ZrRhSn (P-62c): theory against experiment

Lattice constant a
- calculated, r²SCAN: 7.353 Å
- measured: 7.342 Å (X-ray diffraction)

Lattice constant c
- calculated, r²SCAN: 7.296 Å
- measured: 7.218 Å (X-ray diffraction)